We ran PBE on Si$_{4}$C$_{3}$Ge in Cm, monoclinic and found that its V/N is 13 Å3/atom.
We ran PBEsol on Al2Cu in P-3m1 (+0.5% uniaxial strain along [1-100]) and found that its lowest zone-center optical phonon frequency (negative if imaginary) is 159.4 cm⁻¹.
When HgTiO3 in R-3c (+2% uniaxial strain along [1-100]) is calculated with PBEsol, the lattice parameter a is 5.447 Å, the length of lattice vector c is 13.54 Å, the D$_{calc}$ is 8.609 g/cc, the average nearest-neighbor distance is 2.025 Å, the minimum distance from O to its nearest neighbors is 1.966 Å and the d$_{max}$ from O to its first coordination shell is 1.991 Å. As measured, unstrained HgTiO3 (R-3c) has a = 5.378, c = 13.604 Å (X-ray diffraction).
We ran PBE+U on calcium vanadium niobium oxide (Ca$_{4}$VNbO$_{8}$) in Cmmm, orthorhombic and found that its formation enthalpy is -3.1 eV/atom.
We ran LDA on monoclinic ZrO$_{2}$ (uniaxial [001] strain of +1%) and found that its average electron effective mass is 1.41 m0.
We ran PBE on NbReB in Fmmm (+3% uniaxial strain along [001], other dimensions held) and found that its average nearest-neighbor distance is 2.407 Å, its minimum distance from Nb to its nearest neighbors is 2.468 Å and its d$_{max}$ from Nb to its first coordination shell is 3.111 Å.
We ran PBEsol on SnSiO4 in Cmmm (+0.5% biaxial strain in the (010) plane) and found that its lowest zone-center optical phonon frequency (negative if imaginary) is 144.7 cm⁻¹, its orientationally averaged electronic relative permittivity ε$_{r}$,∞ is 4.128 and its directionally averaged long-wavelength refractive index is 2.032.
When the La-In compound LaIn$_{3}$ in Pm$\bar{3}$m, cubic (at the lattice parameters of LuIn$_{3}$) is calculated with PBEsol (remark: doubtful), the density of states N(E) averaged over approximately E$_{F}$ ± 0.2 eV is 0.511 states/eV per atom and the average v$_{F}$ is 5.863 10⁵ m/s.
When magnesium zinc oxide (MgZnO$_{2}$) in P$\bar{4}$m2, tetragonal ((001) plane strained biaxially by +1%) is calculated with HSE06@PBE, the theoretical minimum direct energy gap is 3.591 eV. In experiments on MgZnO2 (alloy, P63mc), the band gap is 4.5 eV (film).
When Sc$_{3}$NO$_{3}$ in R$\bar{3}$m, rhombohedral is calculated with MACE-MPA-0 (machine-learned potential), the G$_{VRH}$ is 59.12 GPa, the E$_{VRH}$ is 157.4 GPa, the C$_{11}$ is 233.7 GPa, the C$_{12}$ is 126.2 GPa, the C$_{13}$ is 105.1 GPa and the C$_{33}$ is 258.6 GPa.
We ran PBEsol on magnesium cadmium zinc sulfide (Mg$_{2}$CdZnS$_{4}$) in Pm, monoclinic ((010) plane strained biaxially by +2.25%) and found that its V/N is 23 Å3/atom.
We ran vdW-DF-cx on cesium niobium sulfide (CsNbS$_{3}$) in Pm$\bar{3}$m, cubic and found that its V/N is 23 Å3/atom.